Calculated properties

At the DFT-r2SCAN level, NaAlS2 in R-3m shows a theoretical band-gap energy of 3.13 eV. According to DFT-HSE06, CdSe in P42/mnm has a theoretical band-gap energy of 1.65 eV. As measured, CdSe (hexagonal, P63mc) has a band gap of 1.75 eV. According to MS-PBEl, rhombohedral Mo2PdTe3Se3 in R3 has a near-Fermi-level density of states (DOS, window half-width ≈ 0.2 eV) of 0.763 states/eV per atom and a highest spin moment of any atom of 0.001 μ_B. At the r2SCAN+SOC level, rhombohedral CdSnN2 in R-3m shows a cell volume per atom of 12.7 Å³/atom. According to DFT-PBEsol, A15 Cr3Si (under biaxial strain of -3.6% in the (110) plane, other dimensions fixed) has a near-Fermi-level density of states (DOS, window half-width ≈ 0.2 eV) of 0.597 states/eV per atom, an E(ε) − E(0) of 63.54 meV per atom and a ⟨σ∥⟩ (tension positive) of -27.77 GPa. According to DFT-PBEsol, orthorhombic TaTiN2 in Cmc21 has a bulk modulus K of 317 GPa. According to WC, ZrNbCN in P4/mmm has a cell volume per atom of 11.5 Å³/atom. At the AM05 level, HfO2 in Pca21 shows a theoretical band-gap energy of 4.40 eV. In the lab, HfO2 (amorphous) shows a band gap of 5.7 eV (electron energy loss spectroscopy). According to DFT-r2SCAN, tetragonal Pt5GaP in P4/mmm has a near-Fermi-level density of states (DOS, window half-width ≈ 0.2 eV) of 0.147 states/eV per atom. At the vdW-DF-C09 level, tetragonal CGe2Si5 in I-42m (remark: without LO-TO splitting) shows a top zone-centre optical mode of 672 cm⁻¹. According to DFT-r2SCAN, Sc2CrAuC in P4/mmm (at 4 GPa) has a cell volume per atom of 15.6 Å³/atom. According to DFT-r2SCAN, tetragonal CuAl7 in P4/mmm (fixed AgAl7 cell) has a mean nearest-neighbor separation of 2.800 angstrom and an average of the 12 shortest interatomic distances from the Cu site of 2.804 angstrom. According to DFT-PBEsol, rhombohedral Sr5In in R32 has a formation energy of -0.03 eV per atom. According to DFT-PBEsol, Ag2GaBTe3Se in P1 (remark: doubtful) has a static dielectric constant of 13.8. At the DFT-HSE06 level, NbW3 in Immm (at 2 GPa) shows a cell volume per atom of 16.1 Å³/atom. According to GAM, monoclinic Sr3Zn2P4 in C2/m has a formation energy of -0.47 eV per atom. At the SevenNet-0 (machine-learned potential) level, HfTiN2O in I4mm shows an elastic stiffness c44 of 13.83 GPa, a Poisson's ratio (Hill) of 0.415, a longitudinal wave velocity of the polycrystalline aggregate of 5.472 km s⁻¹, a transverse elastic wave velocity in the polycrystal of 2.083 km s⁻¹ and a Debye temperature from elastic constants of 279.7 K. At the DFT-PBEsol level, cubic La3Ge in Pm-3m shows a near-Fermi-level density of states (DOS, window half-width ≈ 0.2 eV) of 1.222 states/eV per atom, a Hill-averaged shear modulus GH of 27.94 GPa, an aggregate Young's modulus Y (VRH) of 70.98 GPa, an elastic stiffness c11 of 78.38 GPa, an elastic stiffness c12 of 37.99 GPa and an elastic stiffness c44 of 34.74 GPa. According to SCAN, trigonal Mg2Zn2S3Se in P3m1 has a formation energy of -1.27 eV per atom. According to AK13, tetragonal ZrGeO4 in I-4m2 has a me* of 0.66 mₑ. At the SCAN+rVV10 level, monoclinic Ta9Sn2Pb in C2/m (ε_biax = -3.6% in the (100) plane) shows a cell volume per atom of 18.3 Å³/atom. At the DFT-HSE06 level, tetragonal VRh2Ni in P4/mmm shows a formation energy of -0.35 eV per atom. At the DFT-PBEsol level, rhombohedral TiSn3S5Se3 in R3m (remark: without LO-TO splitting) shows a top zone-centre optical mode of 333 cm⁻¹. At the DFT-HSE06 level, NbVC in I-42d shows a near-Fermi-level density of states (DOS, window half-width ≈ 0.4 eV) of 0.466 states/eV per atom. According to EV93, monoclinic Li2InAlSe2S2 in C2 has a me* of 0.43 mₑ. At the rVV10 level, monoclinic HfZrS4 in P2/m shows a cell volume per atom of 23.2 Å³/atom. At the MACE-MPA-0 (machine-learned potential) level, tetragonal LaCuAl2Ga in I4mm (ε_biax = +1.5% in the (001) plane) shows a min. optical phonon freq. at Γ (imag. as negative) of 93.72 cm⁻¹. At the HISS level, trigonal KSbS2 in P-3m1 shows a theoretical band-gap energy of 1.45 eV. Measurements on KSbS2 (C2/c) find a band gap of 1.67 eV (polycrystal, 300 K, database entry flagged as not calculated). According to rSCAN, Li2CdZnAs2 in R3m (on the lattice of Li2CdZnP2) has a theoretical band-gap energy of 1.04 eV. According to MACE-MPA-0 (machine-learned potential), monoclinic Hf2GePtS8 in C2/m has a cell volume per atom of 21.9 Å³/atom. At the SCAN+rVV10 level, tetragonal AgCu5 in P4/mmm (+1.5% uniaxial deformation along [110]) shows a near-Fermi-level density of states (DOS, window half-width ≈ 0.2 eV) of 0.286 states/eV per atom, an E(ε) − E(0) of 0.401 meV per atom and a tension-positive uniaxial stress of 0.228 GPa. According to PET-OMAD-S (machine-learned potential), orthorhombic In5AlN6 in Pmm2 has a cell volume per atom of 14.6 Å³/atom.